Computed values

| crystal | space group | case | theory | computed band gap [eV] | measured |
|---|---|---|---|---|---|
| chalcopyrite ZnSiAs2 | I-42d | at 1 GPa | M11-L | 1.8 | ZnSiAs2 (chalcopyrite, I-42d) at ambient pressure: band gap 1.7 eV (298 K) |
| ordered Hf0.8Ti0.2S1.2Se0.8 | P3m1, No. 156 | - | r2SCAN+D3(BJ)-ATM | 0.5 | - |
| Cd3HgS2Se2 | R3m | +3% biaxial strain in the (10-10) plane, other dimensions held | HSE06 | 0.9 | - |
| Ta6NiPt3 | Amm2, No. 38 | under biaxial strain of +1.5% in the (100) plane | HSE06 | 0.0 | - |
| CaBiPO6 | P312 | - | r2SCAN | 2.1 | - |
| wurtzite BP | - | - | DD-PBE0 | 1.7 | BP (F-43m): band gap 2.0 eV (300 K) |
| SrCoRuGe2 | I-4m2, No. 119 | - | HISS | 0.0 | - |
| Ca2Mg2AsSe2Cl | Imm2, No. 44 | - | LDA | 1.3 | - |